First-principles data

r²SCAN run on FeCo4Ni3 (space group R3m), (11-20) surface, 3.7 Å film finished: magnetic moment = 1.66 Bohr magnetons per atom
HSEsol run on tetragonal Fe₅Co₄Ni (space group No. 83) finished: magnetic moment = 2.44 Bohr magnetons per atom [experiment: Fe5Co4Ni (alloy, Im-3m): saturation moment per atom = 2.126 μB (300 K, VSM saturation at room temperature)]
HSE run on MgTiCuIn, (110) film, about 11 Å thick, with Sn for the outermost In finished: magnetic moment = 0.33 Bohr magnetons per atom
GGA-PBEsol run on MnFe₂PdNi₂, (110)-cut slab, film thickness ~7 Å, plane indexed on the ordered lattice finished: magnetic moment = 1.85 Bohr magnetons per atom
HSE run on monoclinic CdMn₂Br₆ (space group No. 12) finished: magnetic moment = 1.11 Bohr magnetons per atom
r²SCAN+rVV10 run on MgInVCl6 (space group P312), (11-20) surface, 9.5 Å film finished: magnetic moment = 0.22 Bohr magnetons per atom
r²SCAN run on (112̄0)-oriented rhombohedral CoPdNi₅ surface (space group No. 160), 6.3 Å thin film finished: magnetic moment = 0.91 Bohr magnetons per atom
r²SCAN run on tetragonal Fe₆PdPt (space group No. 123) (remark: doubtful: this method may have relaxed the cell to another structure than the given one) finished: magnetic moment = 2.33 Bohr magnetons per atom
LAK run on Ti8V3CrIr4 (space group Pm-3m) finished: magnetic moment = 0.43 Bohr magnetons per atom
r²SCAN run on (111)-oriented cubic Rb₂MnI₆ surface (space group No. 225), 12.8 Å thin film finished: magnetic moment = 0.33 Bohr magnetons per atom
r²SCAN run on (110)-oriented tetragonal RuRh₂Co surface (space group No. 123), 5.6 Å thin film finished: magnetic moment = 0.63 Bohr magnetons per atom
HISS run on (100)-oriented monoclinic Co₂Ni₃Al₂ surface (space group No. 12), 3.7 Å thin film (remark: doubtful: the cells may be in different spin or electronic states, so their differences needn't come from the stated change) finished: magnetic moment = 0.84 Bohr magnetons per atom
GGA-PBEsol run on trigonal KRuTeO₆ (space group No. 149) (remark: not the ground state) finished: magnetic moment = 0.30 Bohr magnetons per atom
GGA-PBEsol run on (0001)-oriented hexagonal VSn₂ surface (space group No. 181), 9.7 Å thin film (remark: doubtful) finished: magnetic moment = 0.19 Bohr magnetons per atom
r²SCAN+rVV10 run on (100)-oriented tetragonal PdNi₄Cu₄ surface (space group No. 139), 7.6 Å thin film finished: magnetic moment = 0.27 Bohr magnetons per atom
r²SCAN run on (100)-oriented orthorhombic Ti₂Co₃Al surface (space group No. 65), 4.1 Å thin film (remark: doubtful) finished: magnetic moment = 0.19 Bohr magnetons per atom